| Crystal | Symmetry | Case | Method | Remark | Result | experiment |
|---|---|---|---|---|---|---|
| monoclinic ordered Ge0.4Si0.6 | C2/c, #15 | (001) face, H-terminated 9.3 Å slab | hybrid DFT (HSE06) | - | electron affinity (EA) 3.19 eV | - |
| tetragonal intermetallic FePt2Ni | I-4m2, #119 | - | hybrid DFT (HSE06) | - | density of states N(E) averaged over approximately EF ± 0.2 eV 0.362 states/eV per atom; spin polarization near the Fermi level -34.94 %; largest single-site spin moment (m_max) 3.665 μB | - |
| tetragonal intermetallic Ir3Pt | P4/mmm, #123 | (110) face, 5.8 Å thin film | r2SCAN+SOC | doubtful: it includes the strain energy of another functional's geometry | E_surf 2.76 J/m^2 | - |
| tetragonal intermetallic VRu2Zn | P4/mmm, #123 | - | DFT (r2SCAN) | - | density of states N(E) averaged over approximately EF ± 0.4 eV 0.654 states/eV per atom | - |
| scrutinyite (PbO2) | - | (010) face, 11.9 Å thin film | DFT (r2SCAN) | - | calculated bandgap 0.47 eV | bulk PbO2 (β, P42/mnm): optical gap = 1.7 eV |
| rock-salt CuO | - | - | vdW-DF3-opt2 | - | volume per atom 9.3 Å³/atom | CuO (C2/c): volume = 10.11 Å³/atom (diffraction) |
| trigonal TlNiGaF6 (thallium nickel gallium fluoride) | P312, #149 | neutral Ni_i defect, supercell size: 27 atoms | DFT (PBEsol) | - | calculated energy separation between the highest filled and lowest empty states 0.192 eV | - |
| orthorhombic intermetallic Zr2RuRh | Amm2, #38 | - | PET-OMAD-S (machine-learned potential) | doubtful: the cell and its end members may not have kept one structure | energy relative to the composition-weighted average of ZrRh and ZrRu in their Cmcm forms -9.395 meV atom⁻¹ | - |
| hexagonal intermetallic ZrNbRh6 | P63/mmc, #194 | neutral Vac_Zr defect, pure-element reservoirs, 48-atom supercell | TM | doubtful: it includes the strain energy of another functional's geometry | formation energy 5.67 eV | - |
| rhombohedral CsBiSe2 (cesium bismuth selenide) | R-3m, #166 | Pb_Bi defect, on 1 of 7 sublattice sites | PBEsol+D3(BJ) | doubtful: the moment doesn't fit the electron count, so bands are partly filled on this k-mesh | total spin magnetic moment of the cell 0.849 μB; largest single-site spin moment (m_max) 0.097 μB | - |
| monoclinic NbSn2S4Se2 | C2/m, #12 | - | r2SCAN+D3(BJ) | - | calculated bandgap 0.00 eV | - |
| orthorhombic intermetallic Ta2Co3 | Fdd2, #43 | - | rev-vdW-DF2 | - | density of states N(E) averaged over approximately EF ± 0.4 eV 0.896 states/eV per atom | - |
| alpha-P3N5 | C2/c, #15 | Se_N defect (site 2 of 3), on 1 of 20 sublattice sites | rMS-RPBEl | - | total spin magnetic moment of the cell 0.999 μB; largest single-site spin moment (m_max) 0.174 μB | - |
| rhombohedral La3Y3ScSe8 (lanthanum yttrium scandium selenide) | R-3m, #166 | neutral Sc_Se defect (5-fold site), pure-element reservoirs, 30-atom supercell | r2SCAN+SOC | doubtful: it includes the strain energy of another functional's geometry | formation energy 4.61 eV | - |
| hexagonal intermetallic LaCoNi | P-6m2, #187 | neutral Co_Ni defect, supercell size: 24 atoms | vdW-DF2 | - | density of states N(E) averaged over approximately EF ± 0.4 eV 1.004 states/eV per atom; spin polarization near the Fermi level -11.73 %; total spin magnetic moment of the cell 1.711 μB; largest single-site spin moment (m_max) 0.839 μB | - |
| tetragonal Co2Ni3Si10 (cobalt nickel silicide) | I4/mmm, #139 | Ge_Si defect (site 1 of 3), 10% Ge doping | DFT (r2SCAN) | - | density of states N(E) averaged over approximately EF ± 0.4 eV 0.165 states/eV per atom | - |
| trigonal ScAl5N6 (scandium aluminum nitride) | P31m, #157 | neutral O_i defect, supercell size: 36 atoms | optB88-vdW | - | calculated largest spacing between adjacent energy levels near the Fermi level 3.252 eV; calculated energy separation between the highest filled and lowest empty states 3.252 eV | - |
| trigonal Sc2Ni6Si (scandium nickel silicide) | P-3m1, #164 | (0001) face, 5.3 Å thin film | DFT (r2SCAN) | - | E_surf 1.74 J/m^2 | - |
| rhombohedral KBiSeTe | R3m, #160 | P_Se defect, on 1 of 7 sublattice sites | DFT (r2SCAN) | - | energy of substitution 2.44 eV | - |
| CaCu2P2 | P4/nmm | (100) surface, 4.0 Å film | DFT (r2SCAN) | - | workfunction 4.08 eV | - |
| Sr6In2NF | Fm-3m | Sn substituting for In, 1 in 8 | rMS-RPBEl | doubtful: it includes the strain energy of another functional's geometry | energy of substitution -0.93 eV | - |
| La3NOS2 | C2/m | (100) surface, 7.8 Å film | vdW-DF | - | ionization potential 3.72 eV | - |
| tetragonal intermetallic CaCo4In6 | I-42m, #121 | (001) face, 14.3 Å thin film | HISS | - | calculated bandgap 0.00 eV | - |
| InGaBSb3 | Imm2 | - | DFT (r2SCAN) | - | volume per atom 26.9 Å³/atom | - |
| TiNi5Si | P4/mmm | Fe substituting for Ni (12-fold site), 1 in 20 | MS-B86bl | doubtful: it includes the strain energy of another functional's geometry | energy of substitution 0.72 eV | - |
| triclinic AgMnInTe3 (silver manganese indium telluride) | P1, #1 | Se_Te defect (next to 1 Ag, 1 In and 2 Mn), on 1 of 18 sublattice sites | PBEsol+DMFT | - | maximum dynamically screened moment of a d shell in the paramagnetic state 4.804 μB; largest instantaneous d-shell magnetic moment 4.825 μB | - |
| Pb3CdS4 | Imm2 | (100) surface, 10.1 Å film | DFT (PBEsol) | - | ionization potential 4.96 eV | - |
| TiTaNbMo6 | Fmm2 | Zr substituting for Nb, 1 in 4 | DFT (r2SCAN) | - | lattice constant a 4.596 angstrom; lattice constant b 13.34 angstrom; unit-cell parameter c 9.525 angstrom; average of the 8 shortest interatomic distances from the doping site 2.805 angstrom; per-atom volume change ΔV/V0 0.606 % | - |
| tetragonal intermetallic Lu2Au2In | P4/mbm, #127 | (100) face, 7.7 Å thin film | r2SCAN+SOC | - | E_surf 1.43 J/m^2 | - |
| monoclinic Ir7SbSi10 | Pm, #6 | intermediate pair | DFT (r2SCAN) | doubtful | binding energy Eb of the defect pair (negative for attraction) -0.931 eV | - |
| tetragonal PtGaSi (platinum gallium silicide) | P4/nmm, #129 | (101) face, 10.1 Å thin film | hybrid DFT (HSE06) | - | calculated bandgap 0.00 eV | - |
| monoclinic intermetallic Co7Ag | Cm, #8 | - | DFT (PBEsol) | - | mass per unit volume 9.642 g/cm^3; mean NN distance 2.430 angstrom; average distance d_avg from Ag to the 12 nearest atoms 2.559 angstrom | - |